DFT results

At the optB88-vdW level, HfFeB (space group P-62m) shows a V/N of 11.8 Å3/atom. At the LDA level, L10 MnGa (at p = 9 GPa) shows a DOS within ~0.2 eV of E_F of 0.491 states/eV per atom, an average electron speed at the Fermi level of 4.985 10⁵ m/s, a spin polarization ratio near the Fermi energy of -27.03 % and a largest local magnetic moment (spin contribution) of 2.334 μ_B. According to PET-MAD-S 1.6 (machine-learned potential), GeBiSbTe4 (space group No. 119) has a V/N of 32.6 Å3/atom. At the LDA level, HfSi2O6 (space group No. 21) shows a V/N of 16.7 Å3/atom. At the Stillinger-Weber (force field) level, Hg3Zn3SeTe5 (space group No. 156) shows a lowest zone-center optical phonon frequency (negative if imaginary) of 21.34 cm^-1. At the r2SCAN level, Ga3AlAs4 (space group No. 38) shows a V/N of 22.9 Å3/atom. According to r2SCAN, LiAlTi2O6 (space group No. 123) has a calculated minimum direct energy gap of 1.655 eV. At the GFN1-xTB (tight binding) level, SnSi3C4 (space group P-43m) (+1.6% uniaxial strain along [111], other dimensions held) shows an average electron effective mass of 0.52 m0. According to rSCAN, W2Mo3 (space group No. 166) (at p = 2.5 GPa) has a V/N of 16.0 Å3/atom. According to PBE, rhombohedral KAsF6 (space group R-3) (-3% uniaxial strain along [11-20]) has an elastic strain energy of 0.661 meV per atom and an axial stress under uniaxial loading (tensile positive) of -0.360 GPa. At the r2SCAN level, Th3Tl5 (space group No. 63) ((001)-plane biaxial strain: -0.5%) shows a longest Th bond length in the first coordination shell of 3.583 Å and a relative change in the (001) interplanar spacing of 0.430 %. According to PBEsol, rubidium tin bromide (RbSnBr3) (space group No. 221) (remark: doubtful: the gap is so narrow that the bands may be inverted) has a hole effective mass (harmonic mean over directions) of 0.024 m0. According to r2SCAN, NbNiGe2Si2 (space group C2) (at 20 GPa) has a V/N of 13.1 Å3/atom. At the PBE level, cubic PbTiO3 (space group Pm-3m) (started as Pmmm) shows a ΔE_f of -2.25 eV atom⁻¹. Experimentally, PbTiO3 (P4mm) has a formation enthalpy of -1191 kJ/mol (single crystal, 298 K, Knudsen effusion mass spectrometry with DSC heat capacities). At the BLYP level, In2Al2PAs3 (space group No. 160) ((11-20)-plane biaxial strain: -2.4%) shows a calculated band-gap energy of 0.00 eV. According to PBEsol, NbWCO (space group No. 156) has a DOS within ~0.2 eV of E_F of 0.824 states/eV per atom and an average electron speed at the Fermi level of 2.091 10⁵ m/s. At the HSE06@PBE level, LaYO3 (space group P3m1) (-0.5% biaxial strain in the (10-10) plane) shows a calculated band-gap energy of 5.86 eV. According to PBEsol, diiron nitride (Fe2N) (space group No. 162) (remark: doubtful) has a ΔE_f of -0.13 eV atom⁻¹. Experiment gives Fe2N (phase not stated) a formation enthalpy of -3.8 kJ/mol (298 K). According to SevenNet-0 (machine-learned potential), IrCu3N (space group No. 221) has a ΔE_f of 0.51 eV atom⁻¹. At the PBE level, HgZnSeTe (space group No. 160) (-1% uniaxial deformation along [11-20]) shows a mean ε_trans of 0.312 %. According to rev-vdW-DF2, B2NAs (space group P-6m2) has a lattice parameter a of 3.055 Å, a density of 3.420 g/cm³ and a ⟨d_NN⟩ of 1.764 Å. At the SevenNet-0 (machine-learned potential) level, In3AlO6 (space group R3) (remark: without LO-TO splitting) shows a highest phonon wavenumber at q = 0 (without LO–TO splitting) of 597 cm^-1. At the LDA level, MgGeO2 (space group No. 62) shows an average electron effective mass of 0.58 m0. According to PBEsol, InSbSTe2 (space group No. 6) (lattice fixed to that of BiSbSTe2) (remark: doubtful: the gap is so narrow that the bands may be inverted) has a hole effective mass (harmonic mean over directions) of 0.267 m0.